DFT results

Compound & Space group & Case & lab value & Method & Remark & Average volume per atom [Å3/atom] \\
\hline
ReCoSi2 & P21 & - & - & GGA-PBEsol & - & 12.3 \\
HfTi2Nb2N5 & R3m & uniaxially strained by -3% along [11-20] & - & SevenNet-0 (machine-learned potential) & - & 10.6 \\
Mg4STe3 & P-4m2 & - & - & GGA-PBEsol & - & 30.2 \\
Cs2PbGeCl6 & Fm-3m & - & - & r²SCAN & - & 32.7 \\
HfTi3Nb2N6 & P3m1 & pressure: 2 GPa & - & CHGNet 0.3.0 (machine-learned potential) & - & 10.3 \\
LiNiZr2F11 & C2/m & - & - & PBE+U & - & 13.8 \\
Mg2CdZn3Te6 & P3m1 & - & - & GGA-PBEsol & - & 30.7 \\
Ta3NbO10 & Amm2 & pressure: 3 GPa & - & GGA-PBEsol & - & 16.6 \\
Sr5MoV4O15 & C2/m & - & - & PBE+U & - & 12.4 \\
CoFe & Cmmm & - & CoFe (Pm-3m): volume = 11.66 Å³/atom (diffraction) & revPBE & - & 11.8 \\
HfZr2TiSe8 & I-42m & - & - & MACE-MPA-0 (machine-learned potential) & - & 24.0 \\
Ba2SnTiO6 & P4/mmm & -0.5% biaxial strain in the (110) plane & - & PET-OMat-S (machine-learned potential) & - & 13.8 \\
Ga4Sb3As & Pmm2 & - & - & LDA & - & 26.3 \\
Ga4TeSe3 & P-3m1 & P-3m1 chemical order, 17% hetero-pairs & - & PET-OMAD-S+D3(BJ) (machine-learned potential) & - & 24.2 \\
HfTaTi2O8 & P-4m2 & - & - & SevenNet-l3i5 (machine-learned potential) & - & 10.6 \\
HfCo2PdSi4 & Pm & -0.75% equibiaxial strain in (010) & - & r²SCAN & - & 13.5 \\
hafnium orthosilicate (HfSiO4) & P-3m1 & pressure: 0.5 GPa & HfSiO4 (I41/amd) at ambient pressure: volume = 10.73 Å³/atom (diffraction) & GGA-PBE & - & 22.5 \\
TiO2 & P6222 & - & TiO2 (P42/mnm): volume = 10.40 Å³/atom (diffraction) & MACE-MPA-0 (machine-learned potential) & - & 20.2 \\
scandium aluminate (ScAlO3) & Imma & - & ScAlO3 (Pnma): volume = 9.30 Å³/atom (diffraction) & MACE-MPA-0 (machine-learned potential) & - & 9.7 \\
MoCrGe2S2 & P2/m & - & - & GGA-PBEsol & not the ground state & 17.1 \\
boron nitride (BN) & Fmm2 & - & BN (F-43m): volume = 5.91 Å³/atom (diffraction) & LDA & - & 8.6 \\
Zn4S3Te & Cm & -2% equibiaxial strain in (001) & - & r²SCAN & - & 21.2 \\
CoPtGeSi & P4mm & - & - & LDA & - & 13.2 \\
Mn3PtRu2Sb3 & P3m1 & - & - & PET-OMat-S (machine-learned potential) & - & 19.1 \\